Within DFT (r2SCAN), Li2NbO3 [#71] is found to have a bulk modulus K of 149 GPa.

Within DFT (r2SCAN), Sr2FeCo2NiP4 [#115] is found to have an average volume per atom of 17 Å³ per atom.

WMoO5 [#2] was studied in r2SCAN+rVV10 (remark: the magnetic order is undecided), where its magnetic moment equals 0.0 μ_B/atom.

Within hybrid DFT (HSE06), SrGaRuO5 [#15] is found to have a calculated VBM–CBM gap of 2.3 eV.

Within hybrid DFT (HSE06), La3InO6 [#206] is found to have a calculated smallest direct gap of 3.32 eV and a bandgap calculated with spin–orbit coupling (SOC) of 3.06 eV.

Within DFT (r2SCAN), the (130) surface of Be4ZrN4 [#87] is found to have a work function φ of 5.0 eV.

The (01-15) surface of HfCo3 [#166] was studied in DFT (r2SCAN), where its surface energy σ equals 2.5 J/m^2.

Within DFT (r2SCAN), the (001) surface of Na2Mg3Pb2 [#12] is found to have a surface energy σ of 0.2 J/m^2.

Within DFT (r2SCAN), MgMn3Ni4 [P4/mmm] (remark: the magnetic order is undecided) is found to have a magnetic moment of 0.0 μ_B/atom.

Zn2Au2O3 [#13] was studied in DFT (r2SCAN), where its formation energy equals -0.9 eV per atom.

The (20-1) surface of Al2SiO5 [#12] was studied in DFT (r2SCAN), where its surface energy σ equals 1.0 J/m^2.

Ag3As2 [P4/mmm] was studied in r2SCAN+rVV10, where its average volume per atom equals 18 Å³ per atom.

BaC [#12] was studied in DFT (r2SCAN), where its formation energy equals -0.1 eV per atom.

Li4Tc2ON4 [#51] was studied in hybrid DFT (HSE06), where its average volume per atom equals 10 Å³ per atom.

Within r2SCAN+rVV10, ZrMo2O7 [P21/c] (remark: the magnetic order is undecided) is found to have a magnetic moment of 0.2 μ_B/atom.

Within DFT (r2SCAN), NbMn3Ni5 [#146] is found to have a largest atom-resolved magnetic moment of 3.51 Bohr magnetons, a saturation magnetic polarisation Js of 0.00 T, a modulus of the electron spin polarization P(EF) of 0.00 % and an energy by which FM order is favored over the best competing order of -123 meV per magnetic atom.

RuV2O5 [#31] was studied in r2SCAN+U (remark: the magnetic order is undecided), where its magnetic moment equals 0.2 μ_B/atom.

Within r2SCAN+rVV10, Y3BiO6 [P-1] is found to have a calculated VBM–CBM gap of 3.6 eV.

Within r2SCAN+U, magnesium orthogermanate [#91] (spin-paired calculation) is found to have a calculated density of 4.36 g/cm³. Experiment gives Mg2GeO4 (olivine, Pnma) a density of 4.029 g/cm³ (single crystal, 298 K).

Within r2SCAN+rVV10, Pd3Hg4 [#123] is found to have a rigidity modulus of 20 GPa and a Young modulus of 56.6 GPa.

Within the learned potential PET-MAD, at its own relaxed structure and not DFT's, BaMo2O6 [#10] is found to have a mean atomic volume of the MLFF-optimized structure of 14.26 Å³ per atom, a ML-potential energy of formation for structures optimised with the same potential of -2.391 eV per atom and an energy relative to competing phases from a machine-learning potential at its own optimized geometries of 157 meV atom⁻¹.

MnMoTeO6 [#18] was studied in DFT (r2SCAN), where its formation energy equals -1.8 eV per atom.

Within DFT (PBEsol), Ti4Mn4N [R-3m] (remark: the magnetic order is undecided) is found to have a largest atom-resolved magnetic moment of 0.81 Bohr magnetons, a saturation magnetic polarisation Js of 0.17 T, a modulus of the electron spin polarization P(EF) of 38 % and an energy by which FM order is favored over the best competing order of 0.0 meV per magnetic atom.

Within r2SCAN+rVV10, MnScAlSe4 [#156] is found to have a rigidity modulus of 19 GPa and a Young modulus of 50 GPa.

Within r2SCAN+U, Y2AgNiO5 [#14] (remark: the magnetic order is undecided) is found to have a magnetic moment of 0.1 μ_B/atom.

Cr2Nb11O8 [#139] (double counting: following, bands: pbesol, kelvin: 600) was studied in PBEsol+DMFT at 600 K, where its magnetic-ion PDOS normalized to the total DOS at the poorer DMFT gap edge (0 when the gap is absent or determined by a wide band) equals 0.00 %.

Within DFT (PBEsol), SrC2 [P-6m2] is found to have an average volume per atom of 18 Å³ per atom. Measurements on SrC2 (I4/mmm) find a volume of 19.09 Å³/atom (diffraction).

rutile MnF2 [P42/mnm] was studied in DFT (r2SCAN), where its bulk modulus K equals 97 GPa. Experiment gives it a bulk modulus of 86 GPa.

LiNb2O5 [#63] was studied in DFT (r2SCAN), where its magnetic moment equals 0.0 μ_B/atom.

Within PBEsol+DMFT at 600 K with a fixed double counting, CoAlSi [#11] is found to have a magnetic-ion PDOS normalized to the total DOS at the poorer DMFT gap edge (0 when the gap is absent or determined by a wide band) of 0.00 %.

The (11-22) surface of Fe2CoSb3 [#194] was studied in DFT (r2SCAN), where its surface energy σ equals 0.9 J/m^2.

Within r2SCAN+rVV10, TiO(CO3) [#61] is found to have a calculated density of 3.35 g/cm³, a formation energy with respect to competing phases of 31 meV atom⁻¹ and a crystal binding energy relative to isolated atoms of 6.35 eV per atom.